Computed values

r2SCAN meta-GGA run on LiBeIrCu (space group F4̄3m) finished: cell parameter a = 5.549 Å
PBE+D3(BJ) run on WSeTe (space group P3m1), Nb_W center (site 1 of 4), 1/12 substitution finished: cell parameter a = 3.396 Å, c lattice constant = 26.33 Å, doped-site bond distance d_avg, averaged over the 6 nearest neighbours = 2.587 Å, relative change in volume per atom = 0.247 %
PBE+D3(BJ) run on ordered In₀.₂₅Ga₀.₇₅Se (space group P3m1), S_Se center (site 3 of 4), 1/16 substitution finished: cell parameter a = 3.826 Å, c lattice constant = 16.07 Å, doped-site bond distance d_avg, averaged over the 3 nearest neighbours = 2.400 Å, relative change in volume per atom = -0.696 %
DFT (PBE) run on CoNiSi₄ (space group Imma) finished: cell parameter a = 7.610 Å, cell length b = 10.77 Å, c lattice constant = 7.615 Å
PBE+D3(BJ) run on ordered PtS₀.₅Se₁.₅ (space group P3m1) finished: cell parameter a = 3.724 Å, c lattice constant = 9.513 Å
DFT (PBEsol) run on Cu3Ge (space group P-6m2), In substituting for Ge, 1 in 9 finished: cell parameter a = 2.707 Å, c lattice constant = 8.216 Å, doped-site bond distance d_avg, averaged over the 12 nearest neighbours = 2.718 Å, relative change in volume per atom = 1.484 %
r2SCAN meta-GGA run on Pd4GeSi (space group P-6) finished: cell parameter a = 6.586 Å, c lattice constant = 6.990 Å, density ρ = 9.986 g cm⁻³, average nearest-neighbor distance = 2.497 Å, avg. distance from Ge to its 9 NNs = 2.629 Å
DFT (PBE) run on AlB2-type MnB₂, Ni_Mn center, 1/8 substitution finished: cell parameter a = 3.001 Å, c lattice constant = 2.949 Å, doped-site bond distance d_avg, averaged over the 12 nearest neighbours = 2.273 Å, relative change in volume per atom = 0.004 %
DFT (PBEsol) run on orthorhombic tridymite (SiO₂) (space group C222₁) finished: cell parameter a = 5.000 Å, cell length b = 8.881 Å, c lattice constant = 8.310 Å; vs measured: a = 5.034, b = 8.755, c = 8.212 Å (diffraction, on the paper's own axes)
DFT (PBE) run on TiNi₂AuZn₂ (space group P4mm) finished: cell parameter a = 2.956 Å, c lattice constant = 9.531 Å, density ρ = 9.829 g cm⁻³, average nearest-neighbor distance = 2.570 Å, minimum interatomic distance = 2.511 Å
r2SCAN meta-GGA run on InN (space group F4̄3m) finished: cell parameter a = 4.999 Å, density ρ = 6.849 g cm⁻³, average nearest-neighbor distance = 2.165 Å, avg. distance from In to its 4 NNs = 2.165 Å; vs measured: a = 4.98 Å (3C, 298 K), density = 6.97 g/cm³ (cubic, X-ray)
PBE+D3(BJ) run on CdCl2 (space group P-3m1) finished: cell parameter a = 3.854 Å, density ρ = 4.056 g cm⁻³, average nearest-neighbor distance = 2.652 Å, avg. distance from Cd to its 6 NNs = 2.652 Å; vs measured: CdCl2 (R-3m): density = 4 g/cm³ (298 K)
DFT (PBEsol) run on GaAlAs2 (space group Pmc21) finished: cell parameter a = 4.016 Å, cell length b = 6.938 Å, c lattice constant = 6.600 Å, density ρ = 4.452 g cm⁻³, average nearest-neighbor distance = 2.457 Å, minimum interatomic distance = 2.455 Å
DFT (PBEsol) run on Fe₂Co₃Ni₃ (space group P4̄m2), Li_Ni center (next to 4 Co, 4 Fe and 4 Ni), 8.33% Li-doped finished: cell parameter a = 3.517 Å, c lattice constant = 6.843 Å, doped-site bond distance d_avg, averaged over the 12 nearest neighbours = 2.479 Å, relative change in volume per atom = 0.177 %
r2SCAN meta-GGA run on C14 YOs₂ (space group P6₃/mmc), Sc_Y center, 25% Sc-doped finished: cell parameter a = 5.241 Å, c lattice constant = 8.854 Å, doped-site bond distance d_avg, averaged over the 16 nearest neighbours = 3.127 Å, relative change in volume per atom = -1.825 %
DFT (PBE) run on LiCaIrH6 (space group F-43m) finished: cell parameter a = 7.028 Å
DFT (PBE) run on rock-salt ZrC finished: cell parameter a = 4.710 Å, density ρ = 6.561 g cm⁻³, average nearest-neighbor distance = 2.355 Å, avg. distance from Zr to its 6 NNs = 2.355 Å; vs measured: a = 4.69 Å (face-centred cubic), density = 6.44 g/cm³ (given as specific gravity)
DFT (PBEsol) run on Cu₂ZnSnSe₄ (space group I4̄2m), Pt_Cu center, 12.5% Pt-doped finished: cell parameter a = 5.665 Å, c lattice constant = 11.43 Å, doped-site bond distance d_avg, averaged over the 4 nearest neighbours = 2.446 Å, relative change in volume per atom = 0.921 %
DFT (PBEsol) run on rutile-type RuO₂ finished: cell parameter a = 4.466 Å, c lattice constant = 3.092 Å, density ρ = 7.166 g cm⁻³, average nearest-neighbor distance = 1.933 Å, minimum interatomic distance = 1.933 Å; vs measured: a = 4.497, c = 3.105 Å (rutile), density = 6970 kg/m³, or 6.97 g/cm³ (tetragonal, 298 K)
DFT (PBE) run on TiVSi₄ (space group P2₁/m), Cr_V center, 1/4 substitution finished: cell parameter a = 6.823 Å, cell length b = 3.580 Å, c lattice constant = 6.950 Å, doped-site bond distance d_avg, averaged over the 10 nearest neighbours = 2.594 Å, relative change in volume per atom = -0.235 %
DFT (PBEsol) run on ordered Hf₀.₂Zr₀.₄Ti₀.₄N (space group C2/m) finished: cell parameter a = 10.38 Å, cell length b = 3.123 Å, c lattice constant = 7.650 Å, β angle of the conventional unit cell = 119.5 deg
r2SCAN meta-GGA run on zinc-blende GaAs (space group F-43m), Si substituting for As, 12.5% Si finished: cell parameter a = 5.658 Å, doped-site bond distance d_avg, averaged over the 4 nearest neighbours = 2.387 Å, relative change in volume per atom = -0.491 %
DFT (PBEsol) run on TaC, (110)-oriented film, thickness t ≈ 9 Å finished: cell parameter a = 3.142 Å, cell length b = 4.443 Å, average nearest-neighbor distance = 2.159 Å, vertical distance between the top and bottom atoms = 7.887 Å
DFT (PBEsol) run on HfWO₄ (space group Cmmm) finished: cell parameter a = 6.767 Å, cell length b = 6.940 Å, c lattice constant = 3.023 Å